{"formula": "SrBaF4", "sg": "P4/mmm", "xc": "PET-MAD-S 1.6 (machine-learned potential)", "E_f [eV atom⁻¹]": -4.2}
{"formula": "GdCuAl3", "sg": "I4mm", "xc": "MACE-MPA-0 (machine-learned potential)", "E_f [eV atom⁻¹]": -0.5}
{"formula": "MgZn2S2Se", "sg": "Imm2", "xc": "DFT-PBEsol", "E_f [eV atom⁻¹]": -0.9}
{"formula": "NbC (niobium carbide)", "sg": "P63/mmc", "xc": "PET-OMAD-S (machine-learned potential)", "E_f [eV atom⁻¹]": -0.5, "expt.": "NbC (fcc, Fm-3m): formation enthalpy = -140.6 kJ/mol (298 K)"}
{"formula": "NiAl", "sg": "Amm2", "case": "started as Amm2", "xc": "revPBE", "E_f [eV atom⁻¹]": -0.5, "expt.": "NiAl (Pm-3m): formation enthalpy = -132.6 kJ/mol (solution calorimetry)"}
{"formula": "SnZnTe2", "sg": "I4/mcm", "xc": "DFT-PBEsol", "E_f [eV atom⁻¹]": 0.1}
{"formula": "SnBi2Te4", "sg": "I-4m2", "xc": "DFT-PBEsol", "E_f [eV atom⁻¹]": -0.1, "expt.": "SnBi2Te4 (R-3m): formation enthalpy = -0.2524 eV/atom (298 K, EMF)"}
{"formula": "HfSi3C4", "sg": "R3m", "xc": "RPBE", "E_f [eV atom⁻¹]": -0.1}
{"formula": "Sn4GeSi7", "sg": "Cm", "xc": "r2SCAN+rVV10", "remark": "doubtful: it includes the strain energy of another functional's geometry", "E_f [eV atom⁻¹]": 0.2}
{"formula": "PtIrGeSi", "sg": "Pmn21", "xc": "DFT-PBE", "E_f [eV atom⁻¹]": -0.6}
{"formula": "La2Au4AgAl", "sg": "R-3m", "xc": "PW91", "E_f [eV atom⁻¹]": -0.6}
{"formula": "CdI2-type iron(II) iodide", "xc": "PET-OMat-S (machine-learned potential)", "remark": "doubtful: it includes the strain energy of another functional's geometry", "E_f [eV atom⁻¹]": -0.2, "expt.": "formation enthalpy = -105 kJ/mol, or -0.363 eV/atom (298 K)"}
{"formula": "Sr2MgReSe6", "sg": "Fm-3m", "xc": "DFT-PBE", "E_f [eV atom⁻¹]": -0.8}
{"formula": "Ba2ZrHfO6", "sg": "P4/mmm", "xc": "DFT-PBE", "E_f [eV atom⁻¹]": -3.3}
{"formula": "LiCuCl2", "sg": "Pmn21", "xc": "PET-OMAD-S (machine-learned potential)", "E_f [eV atom⁻¹]": -1.1}
{"formula": "Pb2HgSn2Te5", "sg": "P4mm", "xc": "DFT-r2SCAN", "E_f [eV atom⁻¹]": -0.2}
{"formula": "CuCrMnO4", "sg": "Imma", "xc": "PBE+U", "E_f [eV atom⁻¹]": -1.8}
{"formula": "Hf2SiGeTe8", "sg": "Pmmm", "xc": "PET-OMat-S (machine-learned potential)", "E_f [eV atom⁻¹]": -0.2}
{"formula": "SiO2 (silica)", "sg": "Cm", "xc": "DFT-PBE", "E_f [eV atom⁻¹]": -2.8, "expt.": "SiO2 (alpha quartz, P3121): formation enthalpy = -910.7 kJ/mol (single crystal, 298.15 K)"}
{"formula": "MgAg2", "sg": "Fd-3m", "xc": "PET-OMat-S (machine-learned potential)", "E_f [eV atom⁻¹]": -0.1}
{"formula": "WMoTe4", "sg": "P-6m2", "xc": "rev-vdW-DF2", "E_f [eV atom⁻¹]": -0.1}
{"formula": "Ge7C", "sg": "P3m1", "xc": "MS2", "remark": "doubtful: it includes the strain energy of another functional's geometry", "E_f [eV atom⁻¹]": 0.4}
{"formula": "Zn6SSe5", "sg": "P3m1", "xc": "DFT-PBEsol", "E_f [eV atom⁻¹]": -0.7}
{"formula": "CoSi2 (cobalt disilicide)", "sg": "I4/mmm", "xc": "DFT (LDA)", "E_f [eV atom⁻¹]": -0.2, "expt.": "CoSi2 (CaF2 type, Fm-3m): formation enthalpy = -0.341 eV/atom (298 K)"}